Q: What does r2SCAN+D4 give for a (0001)-oriented 1T-HfSe2 surface (P-3m1, No. 164)?
A: The γ_surf is 0.11 J/m2.

Task: estimate the DFT-r2SCAN result for a neutral nitrogen vacancy defect (VN) in Zr3SiN (Cmcm, No. 63) (under nitrogen-rich conditions).
Answer: E_f 4.52 eV

Q: What does DFT-r2SCAN give for CoTi6As2 (P-62m, No. 189)?
A: The net magnetization is 0.00 μB per atom.

Task: estimate the r2SCAN+rVV10 result for AgAl15Bi8As8 (C2).
Answer: bulk elastic modulus 57 GPa

Q: What does DFT-r2SCAN give for Zn2AuGd (Cmcm, No. 63)?
A: The formation energy per atom is -0.56 eV/atom.

Task: estimate the r2SCAN+rVV10 result for AlLiSe2 (Pna21, No. 33).
Answer: formation energy per atom -1.25 eV/atom

Q: What does DFT (LDA) give for Ni2Te (P-3m1)?
A: The atomic volume is 16.1 Å3/atom.

Task: estimate the DFT-r2SCAN result for Ga4SiO8 (C2/m, No. 12).
Answer: net magnetization 0.00 μB per atom

Q: What does r2SCAN+rVV10 give for ScNaSe2 (R-3m, No. 166) (elements: metals)?
A: The energy cost of the most favourable interchange of two atoms of different species is 1.67 eV.

Q: What does DFT-r2SCAN give for Sc2YN3 (P-3m1, No. 164)?
A: The D_calc is 4.91 g cm⁻³, the decomposition energy ΔE_d (compound minus competing phases) is 54 meV/atom and the cohesive energy E_c is 6.48 eV/atom.

Q: What does DFT-r2SCAN give for a (010)-oriented TiAs2 surface (Pnnm, No. 58)?
A: The γ_surf is 1.00 J/m2.

Task: estimate the DFT-r2SCAN result for Co4Ti4Ge7 (I4/mmm, No. 139).
Answer: bulk elastic modulus 173 GPa

Q: What does r2SCAN+rVV10 give for AlCdSbTe (Pca21, No. 29)?
A: The net magnetization is 0.00 μB per atom.

Q: What does DFT-r2SCAN give for a (012)-oriented CoWSi surface (Pnma, No. 62)?
A: The γ_surf is 2.64 J/m2.

Q: What does r2SCAN+U give for Na12Co4TeO28C4P3 (P1, No. 1)?
A: The D_calc is 3.29 g cm⁻³ and the decomposition energy ΔE_d (compound minus competing phases) is 37 meV/atom.

Q: What does r2SCAN+rVV10 give for Zr2S3 (C2/m, No. 12)?
A: The atomic volume is 20.3 Å3/atom.

Q: What does HSEsol give for CdLuCsTe3 (Cmcm, No. 63)?
A: The atomic volume is 35.9 Å3/atom.
As measured, it has a volume of 36.40 Å³/atom (293 K, diffraction).

Q: What does DFT-HSE06 give for GaInSeS (P-3m1, No. 164)?
A: The calculated VBM–CBM gap is 1.56 eV.

Q: What does DFT-r2SCAN give for a (132)-oriented Fe3CaO5 surface (Cmcm, No. 63)?
A: The γ_surf is 0.99 J/m2.

Task: estimate the DFT-PBEsol result for the (0001) surface of Hf5Ge3 (P63/mcm).
Answer: γ_surf 2.00 J/m2

Task: estimate the r2SCAN+U result for Mg3V4(PO4)6 (P-1).
Answer: rigidity modulus 69 GPa and E 177 GPa

Q: What does DFT-r2SCAN give for LiCsTeO4 (I-4, No. 82)?
A: The formation energy per atom is -1.56 eV/atom.

Q: What does the study of doping limits (r2SCAN, against HSE06's band edges) give for ZrGeO4 (P-421m, No. 113)?
A: The n-type pinning energy below the CBM is 1.40 eV.

Task: estimate the r2SCAN+rVV10 result for Ga2GeO5 (P-1).
Answer: D_calc 5.80 g cm⁻³, decomposition energy ΔE_d (compound minus competing phases) 18 meV/atom and cohesive energy E_c 5.08 eV/atom
When Ga2GeO5 (Pnnm) is measured, the density is 4.98 g/cm³.

Task: estimate the r2SCAN+U result for V3Ca2O8 (C2/m, No. 12).
Answer: surface oxygen vacancy formation energy 3.41 eV

Task: estimate the r2SCAN+rVV10 result for HgCTe (Pmma, No. 51).
Answer: atomic volume 20.6 Å3/atom

Task: estimate the derived from HSE06, and from the study of self-trapping (r2SCAN, with the carrier's self-interaction removed), with any spin-orbit correction result for Bi2Al4O9 (Pbam).
Answer: calculated band gap (including any spin-orbit correction) minus the self-trapped electron level depth 2.84 eV

Q: What does DFT-r2SCAN give for TiSi (Cmcm, No. 63)?
A: The net magnetization is 0.00 μB per atom.

Q: What does DFT-r2SCAN give for Ta4NbOs3 (Pmmm)?
A: The atomic volume is 16.3 Å3/atom.

Task: estimate the HSE06 with spin-orbit coupling result for ordered In0.125Ga0.875Sb (F-43m, No. 216).
Answer: valley splitting at the valence band maximum (HSE06) 0.000 meV and offset of the smallest direct gap above the band gap from the HSE06 hybrid functional with spin-orbit interaction 0.00 eV

Task: estimate the r2SCAN+rVV10 result for Sr3LaC2N4F5 (Cm, No. 8).
Answer: net magnetization 0.00 μB per atom

Q: What does DFT-r2SCAN give for the (30-31) surface of Cu3Sn (P63/mmc)?
A: The work function φ is 4.55 eV.